First-principles data

We ran Boltzmann equation in r2SCAN+U on Cu11 Nb6 O26 (P-1, #2) and found that its off-diagonal share of the phonon thermal conductivity at room temperature in an r2SCAN+U BTE calculation is 19.31 % and its mean relative phonon linewidth at room temperature (BTE, r2SCAN+U) is 2.87 %.

When Ga1 O6 Ta1 Ti1 (P42nm, #102) is calculated with Meep, on r2SCAN with the gap of HSE06, the wire-grid polarizer extinction ratio at 193 nm is 31.5 dB and the WGP transmittance at 193 nm is 28 %.

When Mg1 O4 Ti2 (R3m, #160) is calculated with r2SCAN, for the best-conducting or the mean polarisation (remark: above a zero of ε1 at 0.41 eV that is too damped to count), the lowest plasmon resonance energy (max-conductivity or avg. polarization) is 1.85 eV.

We ran r²SCAN on the Hf2 Ir3 V1(11-23) surface (R-3m, #166) and found that its E_surf is 2.45 J m-2.

When CaSnO3 (R-3) is calculated with HSE, the calculated band gap Eg is 4.62 eV. When CaSnO3 (R-3) is measured, the band gap is 4.4 eV (powder, optical absorption).

We ran r2SCAN+U with the gap of HSE06, with independent particles on O5 Ti2 V1 (C2/c, #15) and found that its k (film, λ = 193 nm) is 1.17 and its refractive index n of the film at 193 nm is 2.19.

We ran r2SCAN+U on Na4 Ni3 O10 Sb2 (C2/m, #12) and found that its ΔHf is -1.70 eV/atom.

When wurtz-stannite Li2CdGeS4 (temperature: 300, bands: hse06, carriers: holes, doping: 19) is calculated with r2SCAN's bands fitted to HSE06's (with spin-orbit coupling), the Eg of the adopted band structure in HSE06 with spin-orbit interaction is 3.45 eV.

When Bi4 Ce3 Pt3 (I-43d, #220) is calculated with r²SCAN (remark: the magnetic order is undecided), the net magnetization is 0.08 Bohr magnetons per atom.

When the ordered Hf0.5Zr1.5N(010) surface (Amm2, #38) is calculated with r²SCAN, the E_surf is 2.22 J m-2.

We ran r²SCAN on the (010) surface of CaTh4Bi5 (Immm) and found that its E_surf is 0.59 J m-2.

We ran r²SCAN on the La2 Ni1 P2(10-14) surface (P63/mmc, #194) (spin-restricted) and found that its work function is 3.10 eV.

We ran r²SCAN on ilmenite-type KSbO3 and found that its calculated minimum direct energy gap is 3.80 eV.

When the O1 Ta6(131) surface (C2/m, #12) is calculated with r²SCAN, the E_surf is 2.56 J m-2.

We ran r²SCAN on the (101) surface of Li2S2 (P42/mnm) and found that its ionization energy is 4.88 eV.

When SbSiTe3 (R-3) is calculated with the study of doping limits (r2SCAN+rVV10, against HSE06's band edges), the p-type dopability limit above the valence band edge is -0.54 eV.